Calculated properties

Formula, Symmetry, Method, Atomic volume [Å³ per atom], expt.
rhombohedral InF3, "R-3c, rhombohedral", r2SCAN+rVV10, 14.0, volume 15.19 Å³/atom (diffraction)
monoclinic P3N3Br8, "Cm, monoclinic", r2SCAN+rVV10, 28.1, -
SrNd2Te4, I-42d, GGA-PBE, 32.4, -
hexagonal Ru3CaB2, "P6/mmm, hexagonal", GGA-PBEsol, 12.9, -
tetragonal GaInPd, "P4/nmm, tetragonal", r²SCAN, 19.5, -
Al2BiAs, I-42d, r2SCAN+rVV10, 26.8, -
triclinic IBr2Cl5, "P1, triclinic", rVV10, 30.4, -
orthorhombic Ti3O3N2, "Cmcm, orthorhombic", r2SCANh, 11.3, -
triclinic TaHfYO6, "P-1, triclinic", r²SCAN, 11.5, -
CuSi4P3, Amm2, r²SCAN, 18.4, -
Rb2CdCl4, I4/mmm, r²SCAN, 31.6, -
Ac4P2H2TeS, R3m, optB86b-vdW, 25.7, -
NaScSn, Pnma, GGA-PBE, 27.9, -
RbAlC4, P6222, r²SCAN, 28.9, -
triclinic Cs3Ni2As3O10, "P1, triclinic", r2SCAN+U, 18.5, -
orthorhombic Pt3Tl2Se4, "Cmmm, orthorhombic", r2SCAN+rVV10, 22.8, -